According to DFT-PBE, Ca3AsSb (space group Pmm2) (+1% biaxial strain in the (001) plane) (remark: without LO-TO splitting) has an ω_max(Γ) of 233 cm-1.
At the PBEsol+D3(BJ) level, rhombohedral Al2AsSb (space group R3m, no. 160) (-2% biaxial strain parallel to (11-20)) shows an E(ε) − E(0) of 8.213 meV atom⁻¹ and a mean in-plane stress σ_∥ (positive = tensile) of -2.625 GPa.
At the DFT-PBEsol level, tetragonal Nb4HfN5 (space group I4/mmm, no. 139) (at p = 6 GPa) shows a DOS within ~0.2 eV of E_F of 0.370 states/eV per atom.
As measured, GaN (P63mc) has a volume of 11.52 Å³/atom (diffraction). At the GFN1-xTB (tight binding) level, rock-salt gallium mononitride shows a mean atomic volume of 11.0 A^3/atom.